| Compound | Symmetry | Case | Method | Remark | Result | measured |
|---|---|---|---|---|---|---|
| RbKZn2As2 | P-3m1 | - | TASK | - | hole conductivity effective mass (directional harmonic mean) 0.185 m_0 | - |
| Al2CuRu | Fm-3m | - | SCAN | - | calculated energy band gap 0.00 eV | - |
| BaSe4Tl2 | Cccm | - | r2SCAN | - | average electron effective mass 0.37 m_0 | - |
| MnNi4Sc | F-43m | - | r2SCAN | - | magnetization M 0.93 Bohr magnetons per atom | - |
| KN2Ta | I-42d | - | HSE06 | - | calculated minimum vertical band gap 3.676 eV | KN2Ta (Pbca): band gap 2.5 eV (powder, diffuse reflectance) |
| Na2InPb | F-43m | - | PBEsol | - | lowest Γ-point phonon frequency excluding acoustic modes (imaginary reported as negative) 69.97 1/cm | - |
| Ga2Hf3Ru4Sc3 | I4/mmm | - | HSE06 | - | calculated energy band gap 0.00 eV | - |
| Au2HgSiS2Se2 | Fmm2 | - | PET-MAD-S 1.6+D3(BJ) (machine-learned potential) | - | lowest Γ-point phonon frequency excluding acoustic modes (imaginary reported as negative) -31.58 1/cm | - |
| Mg2S3TeZn2 | P3m1 | pressurized to 6 GPa | r2SCAN | - | volume per atom 21.5 Å³ per atom | - |
| CrRh4 | I4/m | -0.5% [100] uniaxial strain | r2SCAN | without LO-TO splitting | top zone-centre optical mode 223 1/cm | - |
| Al2BaS2Se2 | Cccm | - | PBEsol | - | volume per atom 26.5 Å³ per atom | - |
| HgSeSn4Te4 | I4mm | - | PBEsol+SOC | - | DOS within ~0.2 eV of EF 0.316 states/eV per atom | - |
| AuNiP | P4/nmm | - | PET-OMat-S (machine-learned potential) | - | lowest Γ-point phonon frequency excluding acoustic modes (imaginary reported as negative) -41.80 1/cm | - |
| SrLaRh2N2 | P-4m2 | - | HSE06 | - | ΔHf -0.79 eV per atom | - |
| LaScSe2 | R-3m | - | AM05 | - | DOS within ~0.2 eV of EF 0.561 states/eV per atom; ⟨vF⟩ 5.680 10⁵ m/s | - |
| FeOPdTe | P4/nmm | -1% [110] uniaxial strain | HSE06 | doubtful: it relaxed to a cell whose proportions differ from the given one's by over 8% | DOS within ~0.2 eV of EF 0.277 states/eV per atom; spin polarization near the Fermi level -1.94 %; highest spin moment of any atom 3.786 Bohr magnetons; strain energy per atom 1.262 meV atom⁻¹; stress along the uniaxial loading direction (positive for tension) -2.393 GPa | - |